Calculated properties

Task: estimate the GGA-PBE result for titanium(IV) oxide (TiO2) (space group Pca21) (constrained to the ZrO2 lattice).
Answer: avg. NN distance rNN 1.853 Å and average Ti-site bond length (7 nearest neighbors) 2.160 Å

Task: estimate the rev-vdW-DF2 result for bismuth manganese trioxide (BiMnO3) (space group Pm-3m).
Answer: density 8.910 g/cm3, avg. NN distance rNN 2.097 Å, a-axis length 3.874 Å and minimum pair distance r_min around Bi sites 2.739 Å
In the lab, BiMnO3 (perovskite) shows a density of 8.43 g/cm³ (from unit-cell volume).

Q: What does GGA-PBEsol give for Ni4Cd3Si3 (space group Pm) (+2.4% isotropic strain within the (100) plane)?
A: The calculated bandgap is 0.00 eV.

Task: estimate the PET-OMat-S (machine-learned potential) result for Cs3CuF5 (space group P4/mbm) (+3% [110] uniaxial strain, lateral dimensions fixed).
Answer: strain energy 2.039 meV per atom and uniaxial normal stress (compression negative) 0.869 GPa

Q: What does GGA-PBE give for cubic monostrontium ruthenate (space group Pm-3m) (remark: not the ground state)?
A: The DOS near EF (about ±0.2 eV) is 0.397 states/eV per atom, the spin polarization P close to the Fermi level is -10.91 % and the largest local spin magnetic moment μ_spin is 1.130 Bohr magnetons.
When SrRuO3 (Pnma) is measured, the ordered moment is 1.4 μB (for Ru, neutron powder diffraction).

Q: What does PBE0@PBE give for GeSi2N4 (space group P21/m)?
A: The calculated smallest valence-to-conduction band gap at the same k-point is 5.899 eV.

Q: What does GGA-PBEsol give for In5AlN6 (space group P3m1) (remark: doubtful: the gap is so narrow that the bands may be crossed or inverted)?
A: The calculated smallest valence-to-conduction band gap at the same k-point is 0.033 eV.

Task: estimate the PET-OMat-S (machine-learned potential) result for TaRuCoIn (space group P4mm).
Answer: VRH shear modulus G 69.87 GPa, VRH Young's modulus 183.9 GPa, elastic constant C11 274.4 GPa, elastic constant C12 142.6 GPa, elastic constant C13 129.2 GPa and elastic constant C33 187.9 GPa

Q: What does PBE+D3(BJ) give for Zn6SeSTe4 (space group C222)?
A: The me* is 0.10 mₑ.

Q: What does rev-vdW-DF2 give for MgPb3O4 (space group I4mm)?
A: The me* is 0.49 mₑ.

Task: estimate the MACE-MPA-0 (machine-learned potential) result for CoPtNiSi6 (space group P3m1).
Answer: elastic constant C44 35.72 GPa, Voigt-Reuss-Hill Poisson ratio ν_VRH 0.390, polycrystalline longitudinal sound velocity 5.850 km/s, S-wave velocity of the polycrystalline material 2.486 km/s and Debye temperature ΘD from the average sound velocity 345.2 K

Q: What does r²SCAN give for an atomically thin sheet of ordered In0.75Ga0.25Se0.75S0.25 (+1.5% in-plane biaxial strain)?
A: The CBM depth below vacuum is 4.48 eV.

Task: estimate the GGA-PBEsol result for CsYAl8 (space group C2/m).
Answer: calculated bandgap 0.00 eV

Task: estimate the GGA-PBEsol result for PbGe5 (space group P21).
Answer: calculated bandgap 0.00 eV

Task: estimate the RPBE result for Ga2Te5 (space group I4/m).
Answer: incompressibility 15 GPa

Q: What does RPBE give for GeSb2S4 (space group I-4m2) (remark: without LO-TO splitting)?
A: The highest-frequency Γ mode without LO–TO splitting is 215 cm⁻¹.